First-principles data

We ran PBE on Sn2CoLi2 in I41/amd and found that its largest atomic spin magnetic moment is 0.000 μ_B. We ran PBE+U on GdLiK2Cl6 in Fm-3m and found that its largest atomic spin magnetic moment is 6.850 μ_B. We ran PBEsol on NiMg3O4 in Pm-3m and found that its largest atomic spin magnetic moment is 1.233 μ_B. When MnS2 in Pnnm (+1.5% uniaxial strain along [100]) is calculated with PBE, the largest atomic spin magnetic moment is 1.293 μ_B. In the lab, unstrained MnS2 (Pa-3) shows an ordered moment of 5 μB (for Mn, 4.2 K). We ran r2SCAN on Zn2Mn4K2O7 in P42/mnm and found that its largest atomic spin magnetic moment is 4.370 μ_B. When CrCuP2S6 in C2 is calculated with LDA+U, the largest atomic spin magnetic moment is 2.916 μ_B. When TiCrLiO4 in Imma (under biaxial strain of +2.4% in the (010) plane) is calculated with PBEsol, the largest atomic spin magnetic moment is 2.620 μ_B, the E_strain is 8.273 meV/atom and the average in-plane normal stress (+ tensile, − compressive) is 5.795 GPa. We ran vdW-DF on NiO in R-3m and found that its largest atomic spin magnetic moment is 1.319 μ_B. As measured, it has an ordered moment of 1.8 μB (NaCl type, rhombohedrally distorted, for Ni). When double perovskite IrLaBa2O6 in R-3 (under biaxial strain of -1.2% in the (0001) plane) is calculated with HSE06, the largest atomic spin magnetic moment is 1.289 μ_B. We ran HSE06 on MnBr2 in C2/m and found that its largest atomic spin magnetic moment is 4.540 μ_B. In the lab, MnBr2 (trigonal, P-3m1) shows an ordered moment of 5 μB (for Mn, 1.35 K). When AlCoCu2 in P3m1 is calculated with LDA (VWN) (remark: doubtful), the largest atomic spin magnetic moment is 0.864 μ_B. We ran PW91 on BiFe2SbO6 in Cm (-1% biaxial strain in the (100) plane) and found that its largest atomic spin magnetic moment is 3.833 μ_B. We ran r2SCAN on Fe2V2O3F9 in P1 and found that its largest atomic spin magnetic moment is 4.080 μ_B. We ran LDA+U on VCaLiF6 in P-31c (same cell size and shape as LiCaInF6) and found that its largest atomic spin magnetic moment is 1.822 μ_B. When Ni3TeO6 in R3 is calculated with PBE, the largest atomic spin magnetic moment is 1.541 μ_B. Experiment gives it an ordered moment of 2.03 μB (for Ni, neutron powder diffraction). We ran r2SCAN on NiCoO2 in P2/m (under biaxial strain of +2.4% in the (001) plane) and found that its largest atomic spin magnetic moment is 2.552 μ_B.